How well do first-principles methods describe C5H4ClNO (Fdd2)?

Volume: calculated: r2SCAN+rVV10 10.89 Å³/atom | lab: 11.32 Å³/atom (100 K, diffraction); 11.65 Å³/atom (298 K, diffraction)